## BaAg2Ga2 in I4/mmm, no. 139
SevenNet-l3i5 (machine-learned potential) results
remark: doubtful: it relaxed to a cell whose proportions differ from the given one's by over 8%
lowest optical phonon at the zone centre (negative if imaginary): 41.33 cm⁻¹

## Ti4CuAg in P4/mmm, no. 123
HISS results
density of states within about 0.2 eV of the Fermi level: 0.327 states/eV per atom

## CdHgZn3Te5 in Imm2
LDA results
formation energy: -0.35 eV/atom

## SrPtSb in P-6m2
SCAN results
volume: 26.3 Å³/atom

## CaMo2O4 in Cmcm, no. 63
HSE06 results
computed band gap: 0.00 eV

## BaWO4 in P21/m, no. 11
Hartree-Fock results
remark: doubtful: it includes the strain energy of another functional's geometry
energy relative to the I41/a structure: 164.8 meV/atom

## fluorite-type AuAl2, +2.4% equibiaxial strain in (001), other strain components zero
HSE06 results
density of states within about 0.2 eV of the Fermi level: 0.271 states/eV per atom
mean Fermi velocity: 12.39 10⁵ m/s
energy relative to the unstrained cell: 14.52 meV/atom
mean in-plane stress, positive in tension: 5.128 GPa

## Hf2V3Co in R-3m, no. 166
HSE06 results
density of states within about 0.2 eV of the Fermi level: 0.294 states/eV per atom

## TaP in I41md
HSE06 results
volume: 15.6 Å³/atom

## SbNO in Cc
PBEsol results
static dielectric constant: 8.1

## Li2O in P42/mnm, +0.75% uniaxial strain along [100]
PBEsol results
energy relative to the unstrained cell: 0.017 meV/atom
uniaxial stress, positive in tension: 0.082 GPa

## Sc2GaAl2N5 in R3m, no. 160
PBEsol results
remark: without LO-TO splitting
highest zone-center phonon: 730 cm-1

## CaIrO3-type MgSiO3
PBEsol results
remark: without LO-TO splitting
highest zone-center phonon: 806 cm-1
experiment: MgSiO3 (R-3): highest zone-centre phonon = 802 cm⁻¹ (powder, 293 K, Raman spectroscopy)

## Sc4AlN5 in Immm, no. 71
r2SCAN results
transverse speed of sound in a polycrystal: 6.233 km/s
elastic Debye temperature: 924.6 K

## Nb10CoRh in C2/m, no. 12, -1.5% isotropic strain within the (100) plane
PET-OMat-S (machine-learned potential) results
volume: 17.1 Å³/atom

## RbCdIrBr5Cl in P1
HISS results
shear modulus (Hill average): 6.88 GPa
Young's modulus (Hill average): 18.06 GPa
highest zone-centre vibration of the computed cell: 306.9 cm⁻¹
energy of mixing from RbCdIrCl6 and RbCdIrBr6 in the P312 structure: 0.215 meV/atom
Poisson's ratio (Hill average): 0.313
longitudinal speed of sound in a polycrystal: 2.371 km/s